Calculations on LiFeF4 in P2/c with r2SCAN+U yield a largest atomic magnetic moment of 4.01 μ_B, a magnetization of 0.00 T and an energy by which FM order is favored over the best competing order of -8 meV per magnetic atom.
Calculations on Cu2Sb-type manganese aluminum germanide in No. 129 with PBEsol yield a largest atomic magnetic moment of 1.72 μ_B, a magnetization of 0.47 T, an unsigned degree of spin polarisation at E_F of 59 % and an energy by which FM order is favored over the best competing order of 7 meV per magnetic atom. Experimentally, it has an ordered moment of 1.4 μB (powder, for Mn, neutron diffraction) and a saturation magnetisation of 0.36 T.
With r2SCAN+rVV10, we obtain for PaOsSe4 in No. 10 a largest atomic magnetic moment of 0.41 μ_B, a magnetization of 0.00 T, an unsigned degree of spin polarisation at E_F of 0.0 % and an energy by which FM order is favored over the best competing order of -5 meV per magnetic atom.
With r2SCAN+rVV10, we obtain for FeNbSe2 in No. 156 a largest atomic magnetic moment of 1.60 μ_B, a magnetization of 0.00 T and an energy by which FM order is favored over the best competing order of -22 meV per magnetic atom.
Calculations on Fe4CoNi3 in No. 123 with r2SCAN yield a largest atomic magnetic moment of 2.99 μ_B, a magnetization of 2.00 T, an unsigned degree of spin polarisation at E_F of 68 % and an energy by which FM order is favored over the best competing order of 76 meV per magnetic atom.
Calculations on Cr(OH)2F·H2O in No. 4 with r2SCAN+U+rVV10 (remark: the magnetic order is undecided) yield a largest atomic magnetic moment of 2.43 μ_B, a magnetization of 0.47 T and an energy by which FM order is favored over the best competing order of 0.0 meV per magnetic atom.
Calculations on LiNi2FeO4 in No. 10 with r2SCAN+U yield a largest atomic magnetic moment of 3.93 μ_B, a magnetization of 0.81 T and an energy by which FM order is favored over the best competing order of -97 meV per magnetic atom.
Calculations on anhydrous alum KTi(SO4)2 with r2SCAN+U (remark: the magnetic order is undecided) yield a largest atomic magnetic moment of 0.73 μ_B, a magnetization of 0.00 T and an energy by which FM order is favored over the best competing order of 0.0 meV per magnetic atom.
With r2SCAN, we obtain for Re3Fe in No. 194 a largest atomic magnetic moment of 2.27 μ_B, a magnetization of 0.36 T, an unsigned degree of spin polarisation at E_F of 59 % and an energy by which FM order is favored over the best competing order of 54 meV per magnetic atom.
Calculations on LiCuFeF6 in No. 102 with PBEsol yield a largest atomic magnetic moment of 3.73 μ_B, a magnetization of 0.47 T, an unsigned degree of spin polarisation at E_F of 100 % and an energy by which FM order is favored over the best competing order of 4 meV per magnetic atom.
With PBE, we obtain for Cs2MnF6 in Fm-3m a largest atomic magnetic moment of 2.39 μ_B, a magnetization of 0.18 T and an energy by which FM order is favored over the best competing order of 0.0 meV per magnetic atom.
With r2SCAN, we obtain for Ba3CoS5 in I4/mcm a largest atomic magnetic moment of 2.63 μ_B, a magnetization of 0.00 T and an energy by which FM order is favored over the best competing order of -35 meV per magnetic atom.
Calculations on BeNbF6 in C2/m with r2SCAN+rVV10 (remark: the magnetic order is undecided) yield a largest atomic magnetic moment of 0.44 μ_B, a magnetization of 0.00 T and an energy by which FM order is favored over the best competing order of 0.0 meV per magnetic atom.
With r2SCAN, we obtain for SrMnGa2Ge in No. 129 a largest atomic magnetic moment of 3.90 μ_B, a magnetization of 0.00 T, an unsigned degree of spin polarisation at E_F of 0.0 % and an energy by which FM order is favored over the best competing order of -231 meV per magnetic atom.
Calculations on CuV2O6 in P4/mmm with r2SCAN (remark: the magnetic order is undecided) yield a largest atomic magnetic moment of 0.67 μ_B, a magnetization of 0.05 T and an energy by which FM order is favored over the best competing order of 0.2 meV per magnetic atom. In the lab, CuV2O6 (triclinic, P-1) shows an ordered moment of 0.72 μB (for Cu, 0 K, powder neutron diffraction with NMR extrapolation).
Calculations on MnAsO4 in Cmcm with r2SCAN (remark: the magnetic order is undecided) yield a largest atomic magnetic moment of 3.23 μ_B, a magnetization of 0.00 T and an energy by which FM order is favored over the best competing order of -0.4 meV per magnetic atom.